Computed values

Ga₂InAl₃P₃As₃ (#8) / revPBE+D3(BJ) / mean atomic volume: 22.0 A^3/atom
ZrTi4N5 (Immm) / DFT-PBEsol / mean atomic volume: 9.9 A^3/atom
alpha-elemental bismuth / PET-OMAD-S (machine-learned potential) / mean atomic volume: 34.4 A^3/atom [experimental value: volume = 35.07 Å³/atom (78 K, diffraction)]
Si₅CSn₄ (#1) / PET-OMat-S (machine-learned potential) / mean atomic volume: 23.1 A^3/atom
MoW₂Ta₂ (#107) / PET-MAD-S 1.6 (machine-learned potential) / mean atomic volume: 16.6 A^3/atom
SnSiSe4 (P21/c) / MACE-MPA-0 (machine-learned potential) / mean atomic volume: 24.6 A^3/atom
Bi₄SeS₅ (#6) / r2SCAN+D4 / mean atomic volume: 26.9 A^3/atom
NbZrB₄ (#71) / PET-OMat-S (machine-learned potential) / mean atomic volume: 9.8 A^3/atom
CrSBr (chromium thiobromide) (#59) / DFT (LDA) / mean atomic volume: 20.9 A^3/atom
cubic perovskite strontium zirconium trioxide / DFT-r2SCAN / mean atomic volume: 14.3 A^3/atom [experimental value: SrZrO3 (Pnma): volume = 13.79 Å³/atom (diffraction)]
Mg₂GeSiN₄ (#7) / DFT (LDA) / mean atomic volume: 11.1 A^3/atom
Al₄N₃P (#156) / PET-MAD-S 1.6 (machine-learned potential) / mean atomic volume: 12.4 A^3/atom
TiGeSi (#43) / DFT-r2SCAN / mean atomic volume: 14.9 A^3/atom
PbCdPd₄La₂ (#164) / DFT-PBEsol / mean atomic volume: 21.5 A^3/atom
SnO₂ (tin(IV) oxide) (#152) / DFT-PBE / mean atomic volume: 18.5 A^3/atom [experimental value: SnO2 (P42/mnm): volume = 11.92 Å³/atom (diffraction)]
HfZr3C4 (Pm-3m) / SevenNet-l3i5 (machine-learned potential) / mean atomic volume: 13.0 A^3/atom
WTiZr₂Si₈ (#21) / PET-MAD-S 1.6 (machine-learned potential) / mean atomic volume: 15.0 A^3/atom
NiAs-type nickel bismuthide / MACE-MPA-0 (machine-learned potential) / mean atomic volume: 19.9 A^3/atom
Sn₂CdPb₃Te₆ (#65) / DFT-PBEsol / mean atomic volume: 31.6 A^3/atom
3R-calcium disilicide (#166) / DFT-PBEsol / mean atomic volume: 21.9 A^3/atom [experimental value: CaSi2 (P-3m1): volume = 22.25 Å³/atom (diffraction)]
alpha-argentic fluoride / r2SCAN+D3(BJ) / mean atomic volume: 13.6 A^3/atom [experimental value: volume = 13.59 Å³/atom (diffraction)]
ferroelectric orthorhombic zirconium(IV) oxide / SevenNet-0 (machine-learned potential) / mean atomic volume: 11.8 A^3/atom [experimental value: volume = 11.28 Å³/atom (diffraction)]
phenacite-type trigermanium tetranitride / DFT-PBEsol / mean atomic volume: 12.6 A^3/atom
HfTiO₄ (hafnium titanate) (#7) / DFT-PBEsol / mean atomic volume: 10.7 A^3/atom